Simulation summary

1. lanthanum oxytelluride [#139]: rev-vdW-DF2 formation energy -3.1 eV per atom
2. erbium disilicide [#191]: PBE+D3 lattice constant a 4.047 Å, lattice constant c 3.806 Å [observed: a = 3.799, c = 4.09 Å (hexagonal, AlB2 type, Si-deficient, also given as ErSi1.7)]
3. Co<sub>3</sub>Sn<sub>2</sub>S<sub>2</sub> [#166]: rVV10 lattice constant a 5.446 Å, lattice constant c 13.272 Å [observed: a = 5.367 Å (rhombohedral)]
4. alpha-silver orthovanadate: r2SCAN calculated least direct gap 1.44 eV
5. α-diniobium carbide [#62]: rev-vdW-DF2 formation energy -0.6 eV per atom [observed: Nb2C (phase not stated): formation enthalpy = -186.3 kJ/mol (298 K)]
6. barium zinc fluoride [#36]: LDA electronic permittivity 2.63
7. niobium pentafluoride [#12]: PBE (remark: it relaxed far from the starting structure) formation energy -3.1 eV per atom [observed: formation enthalpy = -1814.7 kJ/mol (298 K)]
8. NaLiHSiB3O8 [P21/c]: RPBE isotropic shear modulus 33.6 GPa, isotropic Young's modulus 81.8 GPa, isotropic Poisson's ratio 0.215, elastic constant C11 116 GPa, elastic constant C12 21.1 GPa, elastic constant C13 9.1 GPa
9. neodymium hexaboride [#221]: r2SCAN0 lattice constant a 4.117 Å [observed: a = 4.128 Å (cubic)]
10. tetragonal ADA (ammonium dihydrogen arsenate): r2SCAN0 lattice constant a 7.533 Å, lattice constant c 7.821 Å [observed: a = 7.679, c = 7.715 Å (tetragonal, paraelectric, 216 K)]
11. monoclinic thallium gallium diselenide: PBE0 formation energy -0.7 eV per atom
12. chalcopyrite zinc germanium phosphide: optB88-vdW, under hydrostatic pressure bulk modulus 75 GPa [observed: bulk modulus = 79 GPa (energy-dispersive x-ray diffraction in a diamond anvil cell)]